Within r²SCAN, Ti6NiPt [Pm-3, No. 200] is found to have a calculated E_g of 0.00 eV. Within HSEsol, TlBiCl6 [R-3m, No. 166] is found to have a calculated E_g of 1.76 eV. TiTaIrRu5 [Pmm2, No. 25] was studied in HSE, where its calculated E_g equals 0.00 eV. Within v2-sregTM, YPd2Sn2 [I4/mmm] is found to have a calculated E_g of 0.00 eV. Measurements on Cu2ZnGeSe4 (I-4) find a band gap of 1.38 eV (powder, diffuse reflectance). Within HSE, Cu2ZnGeSe4 [Ama2, No. 40] is found to have a calculated E_g of 0.79 eV. Within HISS, In2Al3AsSb4 [R3m] is found to have a calculated E_g of 0.89 eV. IrCo2 [Fd-3m, No. 227] was studied in DFT-LDA, where its calculated E_g equals 0.00 eV. CaGaSbS [R3m] was studied in HSE, where its calculated E_g equals 1.30 eV. Within DD-r2SCANH, Na2LiPSe4 [I-4, No. 82] is found to have a calculated E_g of 3.07 eV. Al5HfN6 [C2/m] was studied in GGA-PBEsol, where its calculated E_g equals 0.00 eV. Within mTASK, C4H12F4O2S2Sn2 [P-1, No. 2] (4.5 GPa) is found to have a calculated E_g of 5.54 eV. Within LDA+SOC, TiVMoGa4 [I-4m2, No. 119] is found to have a calculated E_g of 0.00 eV. Within HSE06@PBE, a 2D slab of SnZnSe2 is found to have a calculated E_g of 2.06 eV. Zr2S2SeTe [Pm, No. 6] was studied in HSE, where its calculated E_g equals 0.66 eV. Ta2WN3 [P3, No. 143] ((0001) plane strained biaxially by -3%) was studied in GGA-PBEsol, where its calculated E_g equals 0.00 eV. Within HSE06+D3, Hf2Sn3S6Se4 [P3m1, No. 156] (2 GPa) is found to have a calculated E_g of 1.32 eV. ordered Ge0.5Si3.5C [Imm2, No. 44] (3 GPa) was studied in mBEEF, where its calculated E_g equals 0.00 eV. Within HSE, MnCoAl [I4mm] is found to have a calculated E_g of 0.00 eV. Within HSE, Mn2CrTe6 [C2/m, No. 12] is found to have a calculated E_g of 0.00 eV. MnOs4Co2Pd [I4/mmm, No. 139] was studied in r²SCAN (remark: doubtful: it relaxed to a cell whose proportions differ from the given one's by over 8%), where its calculated E_g equals 0.00 eV. Within SCAN0, KMnVF6 [P312, No. 149] is found to have a calculated E_g of 5.05 eV. Within MS0, Pt5Au [P4/mmm] is found to have a calculated E_g of 0.00 eV. Experiment gives Sr2CrNbO6 (Fm-3m) a band gap of 2.36 eV (diffuse reflectance). Within r2SCAN+SOC, double perovskite Sr2CrNbO6 (antiferromagnetic order between adjacent (001) planes) is found to have a calculated E_g of 1.66 eV. Experimentally, As2SSe2 (amorphous) at ambient pressure has an optical gap of 1.62 eV (298 K, photon energy where absorption coefficient is about 8 cm-1, optical transmission). As2SSe2 [C2/m, No. 12] (1 GPa) was studied in HSE06+D3(BJ), where its calculated E_g equals 1.10 eV.